According to PET-MAD-S 1.6 (machine-learned potential), CuAuSb2(10-10) (P-3m1, #164) (film thickness 15.1 Å) has a surface energy σ of 0.40 J/m².
According to r²SCAN, a neutral Al vacancy (site 2 of 5) in GaAl5P3As3 (P3m1) (48-atom cell) has an average displacement of first-nearest-neighbor atoms away from the defect site of 0.033 Å and a largest displacement of a host atom of 0.260 Å.
According to PET-OMat-S (machine-learned potential), a neutral vacancy on the Al sublattice (V(Al)) in AlGaIn2N4 (Pm, #6) (32 atoms per supercell, pure elements as reference) has a defect formation enthalpy ΔH_f of 8.99 eV.
According to LDA, fcc Ag has a polycrystalline Poisson's ratio ν (Hill average) of 0.371, a polycrystalline longitudinal sound velocity of 4.125 km s⁻¹, an aggregate shear-wave velocity V_S of 1.867 km s⁻¹ and a Debye temperature Θ_D from the average sound velocity of 248.2 K. Experiment gives it a Poisson's ratio of 0.37 (polycrystal, 295 K), a longitudinal speed of sound of 3.78 km/s, a transverse speed of sound of 1610 m/s (298 K) and a Debye temperature of 215 K (fcc).
At the PBE+D3(BJ) level, a sheet of HfSn2S6 (C2/m) (2 layers) shows a cleavage energy E_cl of 0.35 J/m².
At the r²SCAN+D3(BJ) level, an ultrathin sheet of 2H-WS2 (1L) shows a calculated VBM–CBM gap of 1.97 eV. Experimentally, WS2 (P63/mmc) has an optical gap of 1.98 eV (nanostructure, 1 layer, room-temperature photoluminescence).
According to rev-vdW-DF2, an ultrathin sheet of V2PbO6 (C2/m, #12) (2-layer slab) has a VBM depth below vacuum of 7.73 eV.
According to PBE+D4, GaBNP(11-20) (R3m, #160) (film thickness 4.8 Å) (remark: doubtful: it includes the strain energy of another functional's geometry) has a surface energy σ of 1.71 J/m².
At the r²SCAN+D3(BJ) level, a Zr atom occupying an Al lattice site (Zr(Al)) (next to 2 Br, 1 Cl and 1 P) in Al2PCl2Br (P2/m, #10) (1/8 substitution) shows a cell spin magnetic moment of 1 μB and a largest local spin magnetic moment μ_spin of 0.433 μB.
According to PBEsol, a neutral vacancy on the In sublattice (V(In)) in AlInSc2O6 (R3, #146) (40-atom supercell) has a cell spin magnetic moment of 3 μB and a largest local spin magnetic moment μ_spin of 0.317 μB.
According to SCAN, ferroelectric orthorhombic HfO2(100) (film thickness 7.8 Å) (remark: doubtful: it includes the strain energy of another functional's geometry) has a surface energy σ of 1.51 J/m².
At the HSE06@PBE level, B3 AlP shows a calculated width of the largest electronic gap close to E_F of 2.407 eV and a calculated gap between the highest occupied and lowest unoccupied levels of 2.407 eV. When it is measured, the band gap is 2.43 eV (zincblende, 300 K, indirect).
At the PBE+D3 level, an ultrathin sheet of HgSnSe2 (Cm, #8) (3-layer slab) shows a calculated lowest direct band-gap energy E_dir of 0.925 eV.
According to PET-OMat-S (machine-learned potential), Ga5InP3SbAs2 (Pm, #6) has an arithmetic mean of the Voigt and Reuss shear moduli of 37.06 GPa, a VRH Young's modulus of 92.09 GPa, a frequency of the highest optical mode at Γ in the computed cell of 345.6 1/cm and a ΔE_mix vs. Pm InGa5P3As3 and Pm InGa5P3Sb3 of 6.895 meV/atom.
At the r²SCAN level, Sb substituting for Ge (4-fold site) in Sn3Ge3N8 (Imm2) (1 in 6) (remark: doubtful: it includes the strain energy of another functional's geometry) shows an energy of substitution of 1.48 eV.
At the PET-OMat-S (machine-learned potential) level, rock-salt LaS (Fm-3m) shows an E_f of -2.17 eV/atom. Measurements on LaS (Fm-3m) find a formation enthalpy of -109 kcal/mol, or -2.36 eV/atom (298 K).
At the LDA level, YLaO3(11-20) (P-3m1, #164) (film thickness 5.6 Å) shows an EA of 1.72 eV.
According to r²SCAN, a slab cut parallel to the (110) plane of AlAs (around 14 angstroms thick, outermost arsenic swapped out for nitrogen) has a calculated VBM–CBM gap of 0.31 eV.
At the LDA level, LiBSe2(11-20) (P3m1, #156) (film thickness 3.5 Å) shows a VBM depth below vacuum of 5.81 eV.
According to PBEsol, Ga2InSb3(11-20) (P3m1, #156) (film thickness 4.4 Å) has a VBM depth below vacuum of 4.84 eV.
According to HSE06@PBE, a neutral vacancy on the O sublattice (V(O)) (site 2 of 4) in Zn3CdO4 (P3m1, #156) (32-atom supercell) has a calculated width of the largest electronic gap close to E_F of 0.954 eV and a calculated gap between the highest occupied and lowest unoccupied levels of 0.954 eV. In experiments on Zn3CdO4 (alloy, P63mc), the band gap is 2.46 eV (film, near-band-edge luminescence).
According to LDA, a neutral Te-on-Se antisite (Te(Se)) (site 1 of 2) in Mo2SSe2Te (P3m1, #156) (24 atoms per supercell, pure elements as reference) (remark: doubtful: it includes the strain energy of another functional's geometry) has a defect formation enthalpy ΔH_f of 0.67 eV.
According to PBEsol, Zr substituting for Hf in Hf2Au (I4/mmm) (under -0.75% of biaxial strain in the (001) plane, 1 in 18) has an a-axis lattice constant of 3.185 Å, a lattice parameter c of 11.69 Å, an average of the 12 shortest interatomic distances from the doping site of 3.071 Å and an atomic volume change ΔΩ/Ω_0 of 0.115 %.
At the r²SCAN level, Cu4Pt(001) (Immm, #71) (film thickness 6.6 Å) shows a calculated VBM–CBM gap of 0.00 eV.
At the PBE level, a neutral Te-on-Zn antisite (Te(Zn)) in ZnCd3Te2Se2 (Cmm2, #35) (32-atom supercell) (remark: doubtful) shows a cell spin magnetic moment of 2 μB.
According to PBE, Sc2Y2Si3 (P-6m2, #187) (remark: doubtful) has an electronic DOS in a window of about ±0.2 eV centered on the Fermi energy of 0.441 states/eV per atom.
According to LDA, an ultrathin sheet of Fe2SSe (P4mm, #99) (3-layer slab) (remark: doubtful) has a workfunction of 4.55 eV.
According to PBEsol, Y2SrB2O7 (R32, #155) has an average volume per atom of 18.0 A^3/atom.
At the MS2 level, Cd substituting for Al in α-RbAlF4 (P4/mbm) (1 in 4) shows a cell spin magnetic moment of 1 μB and a largest local spin magnetic moment μ_spin of 0.239 μB.
At the PBE level, In9Mg2La (P-3m1, #164) shows an E_f of -0.15 eV/atom.
At the HSEsol level, beta-BeO(001) (film thickness 8.1 Å) shows an EA of 1.28 eV. In the lab, BeO (P63mc) shows an electron affinity of 1.5 eV.
At the PBEsol level, NaSb(001) (P2_1/c, #14) (film thickness 11.2 Å) (remark: doubtful: it includes the strain energy of another functional's geometry) shows a surface energy σ of 0.26 J/m².